Simulation summary

compound	space group	case	measured	method	remark	result
trigonal WMo2N3	P-3m1, trigonal	(0001) in-plane biaxial strain of +2%	-	GGA-PBEsol	-	mean atomic volume 10.1 Å³/atom
CaSeO4	I41/a	-	-	PET-OMAD-S+D3(BJ) (machine-learned potential)	-	mean atomic volume 12.0 Å³/atom
hexagonal WMoTe4	P-6m2, hexagonal	(0001) in-plane biaxial strain of +1%	-	optB88-vdW	-	calculated minimum direct band gap 0.750 eV
orthorhombic Au6SnSb	Pmm2, orthorhombic	-	-	GGA-PBE	doubtful	average nearest-neighbor distance ⟨dNN⟩ 2.907 Å; a 4.643 Å; b-axis length 5.952 Å; c 5.869 Å
tetragonal CaSn2ZnSe4	P4mm, tetragonal	-	-	DFT-LDA	-	calculated energy band gap 0.00 eV
tetragonal chromium nitride	I4/mmm, tetragonal	(001) in-plane biaxial strain of -1%	unstrained CrN (Fm-3m): volume 8.92 Å³/atom (diffraction)	SevenNet-l3i5 (machine-learned potential)	-	mean atomic volume 9.0 Å³/atom
monoclinic Pd3Pt2NiGe3	Pm, monoclinic	-	-	r2SCAN+rVV10	-	average DOS within approximately ±0.2 eV of the Fermi level 0.229 states/eV per atom
hexagonal Si3As4	P63/m, hexagonal	-	-	GGA-PBE	-	density 3.568 g cm⁻³; average nearest-neighbor distance ⟨dNN⟩ 2.407 Å; a 10.23 Å; c 3.946 Å; average nearest-neighbor distance at the 3-coordinate As site 2.419 Å